[r2SCAN] orthorhombic tungsten aluminum boride [Cmcm, No. 63]: mean atomic volume = 11.5 A^3/atom
[HSE06] A15-type GeV3: mean atomic volume = 13.1 A^3/atom [measured: volume = 13.48 Å³/atom (diffraction)]
[PBEsol] monoclinic F6LiV [C2/m, No. 12], ε_[001] = -1.2%, uniaxial: mean atomic volume = 13.3 A^3/atom
[N12] rhombohedral Ag3CuHfZn [R3m, No. 160]: mean atomic volume = 16.8 A^3/atom
[r2SCAN] tetragonal magnesium indium selenide [I-42m, No. 121], (110) plane strained biaxially by +0.8%: mean atomic volume = 29.1 A^3/atom
[r2SCAN] orthorhombic Na3S2Se2Ta [Fmm2, No. 42]: mean atomic volume = 24.7 A^3/atom
[HSE06] TaNb2Mo5 [I4/mmm]: mean atomic volume = 16.2 A^3/atom
[PBE0] hexagonal AlAsHNa [P63mc, No. 186]: mean atomic volume = 18.7 A^3/atom
[PBEsol] rhombohedral F6NiPb [R-3, No. 148]: mean atomic volume = 13.6 A^3/atom [measured: volume = 13.71 Å³/atom (diffraction)]
[HSE06] tetragonal CoIrNi2Si2 [P4mm, No. 99]: mean atomic volume = 11.9 A^3/atom
[HSE06] monoclinic CoInSi [P21/m, No. 11], (010) plane strained biaxially by +3%: mean atomic volume = 15.6 A^3/atom
[HSE06] cubic GaGeLi [F-43m, No. 216]: mean atomic volume = 17.7 A^3/atom [measured: GaGeLi (P63mc): volume = 17.07 Å³/atom (diffraction)]